Calculated properties

## SnSb<sub>4</sub>Se<sub>7</sub> [P-3m1, no. 164], (10-14) face
r2SCAN+rVV10 results
surface energy: 0.34 J/m2

## chalcopyrite silver gallium telluride, neutral Ag vacancy defect (Vac<sub>Ag</sub>), silver chemical potential at its upper limit
r2SCAN meta-GGA results
defect formation energy: 0.46 eV

## ordered Sc<sub>4.5</sub>In<sub>1.5</sub>N [P-3m1, no. 164], (10-12) face
r2SCAN+rVV10 results
surface energy: 1.68 J/m2

## lanthanum borogermanate stillwellite [P3<sub>1</sub>, no. 144]
HSE06 hybrid DFT results
volume: 12.2 Å³/atom
measured: volume 12.23 Å³/atom (diffraction)

## Ga<sub>2</sub>Sc<sub>4</sub>O [I4/mmm, no. 139], temperature: 1200
PET-MAD, by classical dynamics results
mean linear thermal expansion from 300 K to 1200 K in dynamics under a universal potential: 10.6 10⁻⁶/K

## fluorite-type CoSi2 [Fm-3m], (331) surface, no spin
r2SCAN meta-GGA results
surface energy: 1.88 J/m2

## Eu<sub>3</sub>B<sub>2</sub>O<sub>6</sub> [C2/c, no. 15]
r2SCAN meta-GGA results
largest atomic moment: 6.74 μB
magnetisation: 1.65 T
lead of parallel spins over the best other order: 5 meV per magnetic atom

## Er<sub>2</sub>CN<sub>3</sub>Br [Cmmm, no. 65], (201) face
r2SCAN+rVV10 results
remark: 4f levels left out
semilocal electron affinity: 2.54 eV
semilocal ionisation energy: 4.69 eV

## TiO2-II [Pbcn]
derived from HSE06, and from the study of doping limits (r2SCAN, against HSE06's band edges) results
span between the two doping limits: 2.81 eV

## Zr2SbP [P63/mmc], (10-10) surface
r2SCAN meta-GGA results
surface energy: 1.24 J/m2

## CdP2 [Pna21]
HSE06 hybrid DFT results
theoretical least direct gap: 2.43 eV
measured: CdP2 (P43212): band gap 2.02 eV (single crystal, 293 K)

## GaNb<sub>3</sub>N [Cmcm, no. 63], neutral N vacancy defect (Vac<sub>N</sub>)
r2SCAN meta-GGA results
change of the net moment by a vacancy: 0.00 μB

## Mo<sub>7</sub>IrSe<sub>16</sub> [P1, no. 1]
r2SCAN+rVV10 results
density: 7.08 g/cm³
energy above competing phases: 96 meV/atom
cohesive energy: 4.48 eV/atom

## Ti<sub>4</sub>Bi<sub>2</sub>NaKO<sub>12</sub> [Amm2, no. 38]
r2SCAN meta-GGA results
net moment: 0.00 μB/atom

## Cu2AlBTe4 [I-4]
HSE06 hybrid DFT results
theoretical least direct gap: 2.14 eV

## SmCu4Ag [F-43m]
r2SCAN meta-GGA results
volume: 15.2 Å³/atom

## Ru<sub>2</sub>Cu<sub>3</sub>LiO<sub>6</sub> [C2/m, no. 12]
r2SCAN meta-GGA results
largest atomic moment: 1.13 μB
magnetisation: 0.00 T
lead of parallel spins over the best other order: -3 meV per magnetic atom

## Pu3O4Te [P4/mmm]
r2SCAN meta-GGA results
remark: the magnetic order is undecided
net moment: 1.75 μB/atom

## Ni<sub>2</sub>Co<sub>7</sub> [P-31m, no. 162]
DFT (PBEsol) results
largest atomic moment: 1.71 μB
magnetisation: 1.55 T
size of the spin polarisation at Fermi level: 71 %
lead of parallel spins over the best other order: 83 meV per magnetic atom

## Ti<sub>3</sub>ZnN<sub>2</sub> [P6<sub>3</sub>/mmc, no. 194], (10-10) face
r2SCAN meta-GGA results
work function: 3.34 eV

## Be<sub>3</sub>SrO<sub>4</sub> [P-62c, no. 190]
r2SCAN meta-GGA results
electronic permittivity by r2SCAN: 2.98

## SrEuMnO4 [I4mm]
r2SCANh results
energy of formation: -2.81 eV/atom

## Ti2CN [R-3m], dilute La solute
r2SCAN meta-GGA results
heat of solution of La: 3.97 eV
heat of solution of La at saturation: 5.15 eV
change of volume by one atom of La: 18.1 Å³

## LuAl<sub>7</sub>C<sub>32</sub>N<sub>16</sub>H<sub>32</sub>Br<sub>24</sub> [C2, no. 5]
r2SCAN+D4 results
theoretical band gap: 2.66 eV

## LaGaTeO6 [P-31c]
evGW0 from r2SCAN results
least direct gap by evGW0: 6.41 eV

## Nb<sub>7</sub>FeLi<sub>24</sub>O<sub>32</sub> [R3m, no. 160]
HSEsol results
theoretical band gap: 3.38 eV

## Ag2Zn7 [Cmcm]
r2SCAN meta-GGA results
net moment: 0.00 μB/atom

## triclinic ScLiB2O5 [P-1]
HSE06 hybrid DFT results
volume: 10.5 Å³/atom

## Rh<sub>4</sub>Mo<sub>3</sub> [Immm, no. 71]
r2SCAN meta-GGA results
theoretical band gap: 0.00 eV

## Au<sub>2</sub>SrGe<sub>2</sub> [I4/mmm, no. 139], (112) face
the study of adsorption in the RPA (on RPBE's orbitals and structures) results
energy of CO on one atom less that at its best other site, in the RPA: -0.43 eV

## CdDy<sub>4</sub> [I4/mmm, no. 139]
r2SCAN meta-GGA results
shear modulus: 27 GPa
Young's modulus: 68 GPa

## PtSiSb [Pbca, no. 61], (100) face
r2SCAN meta-GGA results
surface energy: 1.29 J/m2